Calculated properties

| compound | symmetry | case | method | remark | result | experimental value |
|---|---|---|---|---|---|---|
| Ti4H5 | P-42m | - | PBE | - | DOS near E$_{F}$ (about ±0.4 eV) 0.552 states/eV per atom | - |
| monoclinic GeSi$_{5}$N$_{8}$ | Pm | C substitutional on N ($\mathrm{C_{N}}$) (site 3 of 8), on 1 of 16 sublattice sites | PBE | - | cell parameter a 7.752 Å; unit cell dimension b 2.976 Å; c lattice constant 7.745 Å; ⟨d$_{NN}$⟩ (dopant site, 3-fold coordination) 1.834 Å; relative change in mean atomic volume 1.259 % | - |
| hexagonal-diamond Ge | - | (10-10) slab, 6.9 Å film with H-terminated surfaces | HSE06 | - | conduction band minimum below the vacuum level 3.2 eV | - |
| Ga4Sb3As | P-43m | - | PBE | - | DOS near E$_{F}$ (about ±0.4 eV) 0.033 states/eV per atom | - |
| β-Sn | I4$_{1}$/amd | - | PBE | - | cell parameter a 5.932 Å; c lattice constant 3.227 Å | a = 5.832, c = 3.182 Å (beta (white tin), 298 K, average of several determinations) |
| Ga3TeSe2 | Cm | - | PET-MAD-S 1.6+D3(BJ) (machine-learned potential) | - | mean atomic volume 26 Å3/atom | - |
| cubic AlGa$_{3}$N$_{4}$ | P-43m | - | HSE06@PBE | - | computed bandgap 3.7 eV | AlGa3N4 (alloy, P63mc): band gap 3.95 eV (film, 106 nm, 300 K, spectroscopic ellipsometry) |
| D019 WCo3 | P63/mmc | neutral B interstitial, 24-atom cell, W-rich | r²SCAN | doubtful: it includes the strain energy of another functional's geometry | formation energy E$_{f}$ 1.3 eV | - |